Simulation summary

| Crystal | Space group | Case | Functional | Volume [A^3/atom] | experiment |
|---|---|---|---|---|---|
| Li | Im-3m | - | GGA-PBE | 20.2 | volume = 21.05 Å³/atom (20 K, diffraction) |
| tetragonal FeCo<sub>2</sub>Pd | P4mm | (110) biaxial strain, ε = +3.6% | GGA-PBE | 12.7 | - |